* TiO$_{2}$(001) surface in Pnma, thickness t = 4.5 Å: TPSS ionization potential 6.37 eV [measured: TiO2 (P42/mnm): ionisation energy = 7.36 eV (single crystal, (001) face, photoelectron spectroscopy)]
* Al$_{2}$CS(11$\bar{2}$0) surface in R3m, thickness t = 8.6 Å: DFT-PBEsol ionization potential 4.65 eV
* monoclinic AlNbO$_{4}$(100) surface in C2/m, thickness t = 17.4 Å: DFT-PBE ionization potential 7.80 eV
* cubic CsO$_{4}$Cl(001) surface in F$\bar{4}$3m, thickness t = 12.1 Å: revTPSS ionization potential 7.05 eV
* CdHgZnS3 in P3m1, (11-20) surface, 8.2 Å film: DFT-PBE ionization potential 5.90 eV
* HgZn$_{2}$Se$_{3}$(100) surface in Imm2, thickness t = 4.1 Å: DFT-PBEsol ionization potential 5.64 eV
* MgCdZn3S5 in R3m, (11-20) surface, 7.7 Å film: DFT-r2SCAN ionization potential 6.39 eV
* BiSbS2I2 in Pmn21, sheet, 1 layer: PBE+D3(BJ) ionization potential 5.55 eV
* orthorhombic LiO$_{2}$(001) surface, thickness t = 5.3 Å: DFT-PBE ionization potential 4.64 eV
* MgI$_{2}$, Zn-on-Mg substitution in a sheet, 1 of 12 replaced: DFT-r2SCAN ionization potential 6.77 eV
* ScTeCl, sheet, under +1% of biaxial strain in its plane: MS2 (remark: doubtful) ionization potential 4.71 eV
* ZnSnO$_{3}$(001) surface in C2/m, thickness t = 18.0 Å: DFT-PBE ionization potential 7.58 eV
* ScAuGe(11$\bar{2}$0) surface in P6$_{3}$mc, thickness t = 8.7 Å: DFT-PBEsol ionization potential 4.20 eV
* GaAlS$_{3}$(001) surface in C2/m, thickness t = 6.9 Å: HSE06@PBE ionization potential 7.34 eV
* CdZnSSe(11$\bar{2}$0) surface in P3m1, thickness t = 8.2 Å: PBE0@PBE ionization potential 7.07 eV
* GeSi5 in P3m1, (11-20) surface, 3.9 Å film, hydrogen-capped: HSE06@PBE ionization potential 5.48 eV
* zinc blende InP(110) surface in F$\bar{4}$3m, thickness t = 12.6 Å: PBE0@PBE ionization potential 5.92 eV [measured: ionisation energy = 5.85 eV ((110) face, photoemission)]
* HfTiO$_{4}$(110) surface in I4$_{1}$md, thickness t = 7.1 Å: PW91 ionization potential 7.69 eV
* 3R-GaSe, 2D slab, number of layers: 4: WC (remark: doubtful) ionization potential 5.12 eV [measured: GaSe (phase not stated): ionisation energy = 5.4 eV]
* Ag2S in Cmcm, (010) surface, 10.4 Å film: HSE06@PBE ionization potential 6.72 eV
* alpha-quartz SiO2 in P3221, (0001) surface, 11.0 Å film: RPBE ionization potential 8.27 eV [measured: SiO2 (amorphous): ionisation energy = 9.4 eV]
* Sc4InN5 in C2/m, (100) surface, 18.4 Å film: B3LYP+D3(BJ) ionization potential 3.82 eV
* MgCd$_{2}$Cl$_{6}$ in P$\bar{3}$1m, 2D slab, number of layers: 3: HSE06@PBE ionization potential 8.86 eV
* InB$_{2}$N$_{3}$ in R$\bar{3}$c, 2D slab, number of layers: 1: PBE+D2 ionization potential 5.22 eV
* Bi2Sb2SeTe5 in Cm, (010) surface, 8.6 Å film: DFT-PBEsol ionization potential 4.81 eV
* orthorhombic perovskite NaMgF$_{3}$(001) surface, thickness t = 5.4 Å: r²SCAN+rVV10 ionization potential 8.18 eV
* Cd$_{2}$Zn$_{2}$Se$_{3}$Te(010) surface in Cm, thickness t = 4.2 Å: PBE+D3 ionization potential 5.82 eV
* SiGe2N4 in P21/m, (010) surface, 4.5 Å film: DFT-PBEsol ionization potential 6.05 eV
* periclase (MgO), (110) surface plane, thickness t = 8.9 Å: DFT-r2SCAN ionization potential 4.84 eV [measured: MgO (Fm-3m): ionisation energy = 6.7 eV (MIES)]
* Sc$_{2}$GaN$_{3}$(010) surface in Immm, thickness t = 6.7 Å: DFT-PBEsol ionization potential 4.10 eV
* Li2GeO3 in Cmc21, (100) surface, 14.5 Å film: PBE+D3(BJ) ionization potential 6.01 eV
* Cd2ZnSeTe2 in Imm2, (010) surface, 4.4 Å film: DFT (LDA) ionization potential 5.45 eV